Calculated properties

DFT-r2SCAN run on TiMo2SiC4 in P3m1, P3m1 order with 30% unlike pairs finished: volume per atom = 12.3 Å^3/atom
CHGNet 0.3.0 (machine-learned potential) run on TaTiN₂ in No. 123, ε_biax = +1.6% in the (001) plane finished: volume per atom = 10.4 Å^3/atom
optB88-vdW run on cubic ZrN, at 10 GPa finished: volume per atom = 11.8 Å^3/atom [experiment: ZrN (Fm-3m) at ambient pressure: volume 11.99 Å³/atom (diffraction)]
PET-OMAD-S (machine-learned potential) run on Hf2ZrNbN4 in Cmmm finished: volume per atom = 11.2 Å^3/atom
DFT (LDA) run on Sn₂SSe in No. 31, at 1.5 GPa finished: volume per atom = 23.5 Å^3/atom
PET-OMat-S (machine-learned potential) run on MnFe₂Ni₃ in No. 47, ε_biax = +0.75% in the (100) plane finished: volume per atom = 11.5 Å^3/atom
MACE-MPA-0 (machine-learned potential) run on CaLaInO₄ in No. 107 finished: volume per atom = 15.2 Å^3/atom
rVV10 run on CrNbS₄ in No. 187, ε_biax = -2.4% in the (0001) plane (remark: doubtful) finished: volume per atom = 17.7 Å^3/atom
DFT-r2SCAN run on Cd₅HgS₆ in No. 8 finished: volume per atom = 25.6 Å^3/atom
DFT-PBEsol run on AlNO4 in P21 finished: volume per atom = 11.1 Å^3/atom
DFT (LDA) run on YNi₃ in No. 221 finished: volume per atom = 13.1 Å^3/atom [experiment: YNi3 (R-3m): volume 14.57 Å³/atom (diffraction)]
PET-OMat-S+D3(BJ) (machine-learned potential) run on TiSn₂S₆ in No. 164 finished: volume per atom = 21.4 Å^3/atom
GFN1-xTB (tight binding) run on AlB₅N₆ in No. 156 finished: volume per atom = 6.8 Å^3/atom
PBE+D3(BJ) run on ZrTiSn2Te8 in P2/m finished: volume per atom = 29.6 Å^3/atom
CHGNet 0.3.0 (machine-learned potential) run on Sr₂CdAlBi₄ in No. 119, ε_biax = -1.5% in the (001) plane (remark: doubtful: it relaxed to a cell whose proportions differ from the given one's by over 8%) finished: volume per atom = 31.5 Å^3/atom
DFT-PBEsol run on AuC₆ in No. 191, at 3 GPa finished: volume per atom = 11.2 Å^3/atom
Tersoff (force field) run on wurtzite SiGe in No. 186 finished: volume per atom = 21.3 Å^3/atom
DFT (LDA) run on ZrAl in P4/mmm, -0.8% uniaxial strain along [001] finished: volume per atom = 18.3 Å^3/atom
PET-MAD-S 1.6 (machine-learned potential) run on 6R-CaSi₂ finished: volume per atom = 21.9 Å^3/atom [experiment: CaSi2 (P-3m1): volume 22.25 Å³/atom (diffraction)]
DFT (LDA) run on Pb₂ZrSnO₆ in No. 123, at 16 GPa finished: volume per atom = 12.6 Å^3/atom
DFT-r2SCAN run on BaZn in Pm-3m finished: volume per atom = 34.0 Å^3/atom
PET-OMAD-S (machine-learned potential) run on ScAlP₂ in No. 156, at 4 GPa finished: volume per atom = 21.8 Å^3/atom
DFT (LDA) run on HgZnTe₂ in No. 156, ε_biax = +0.75% in the (0001) plane finished: volume per atom = 31.1 Å^3/atom
DFT-PBE run on Sr2Cl2BrI in R3m, +3.6% biaxial strain in the (0001) plane finished: volume per atom = 36.0 Å^3/atom